Crystal & Space group & Case & Functional & Remark & Result & measured \\
\hline
ScGaAlN3 & Imm2, no. 44 & at p = 2.5 GPa & GGA-PBEsol & - & cell volume per atom 9.6 Å^3/atom & - \\
Hf2TaW2N5 & P3m1, no. 156 & - & r²SCAN & - & phonon-limited basal-plane resistivity at room temperature 35.59 μΩ cm; 300 K lattice-scattering resistivity along c 318.1 μΩ cm; λ 0.354; electronic mean free path ℓ at room temperature 5.383 nm & - \\
PdPtTe2 & Pmmm, no. 47 & - & PET-OMat-S (machine-learned potential) & - & cell volume per atom 27.4 Å^3/atom & - \\
CaMg2Ag2 & I4/mmm, no. 139 & (100) in-plane biaxial strain of -1% & GGA-PBEsol & - & density of states within about 0.2 eV of the Fermi energy 0.495 states/eV per atom & - \\
Mg3Cd3Se5Te & P3m1, no. 156 & -2.4% strain applied along the [0001] axis & r²SCAN & without LO-TO splitting & ω_max(Γ) 313 cm-1 & - \\
FeIr5 & Cmmm & +1.2% uniaxial strain along [100] & TPSS & - & total magnetic moment per atom 0.00 μB/atom & - \\
Ag2CdGeTe2Se2 & C2, no. 5 & (100) in-plane biaxial strain of -1.5% & GW (G0W0 from r2SCAN) & - & theoretical Eg 0.64 eV & - \\
CsKPt3Se4 & Fmm2, no. 42 & - & HSE & - & crystal density 6.578 g/cc; average nearest-neighbor distance 2.744 Å; unit cell dimension a 6.628 Å; unit cell dimension b 11.30 Å; lattice parameter c 14.47 Å; mean separation ⟨d⟩ between potassium and its 15 closest neighbors 3.843 Å & - \\
Al2In2P3Sb & Pmm2, no. 25 & - & PET-OMat-S (machine-learned potential) & - & VRH shear modulus G 32.53 GPa; E_Hill 82.76 GPa; highest Gamma-point phonon wavenumber of the calculated cell 379.2 cm-1; ΔH_mix relative to In4P3Sb (Pmm2) and Al4P3Sb (Pmm2) 16.40 meV per atom; ν (Hill average) 0.272; empirically estimated Vickers hardness 4.912 GPa & - \\
Mg2ZnN2 & I4/mmm, no. 139 & (100) in-plane biaxial strain of -1.2% & r²SCAN & - & cell volume per atom 11.6 Å^3/atom & - \\
D022 VNi3 & - & - & r2SCAN-L & - & cell volume per atom 11.0 Å^3/atom & volume = 11.14 Å³/atom (diffraction) \\
AgRbBi2S4 & C2, no. 5 & - & HSE & without LO-TO splitting & ω_max(Γ) 318 cm-1 & - \\
FrKAg2Te2 & P-3m1, no. 164 & - & GGA-PBEsol & - & K0 27 GPa & - \\
ZnHg2TeSSe & P21 & - & r²SCAN & without LO-TO splitting & ω_max(Γ) 289 cm-1 & - \\
Al3InAsSb3 & Cm, no. 8 & - & PET-OMat-S (machine-learned potential) & - & K0 49 GPa & - \\
MnFe2Pb3 & Cmmm, no. 65 & - & r²SCAN & - & lowest ω_opt(Γ) (< 0 if imaginary) 54.18 cm-1 & - \\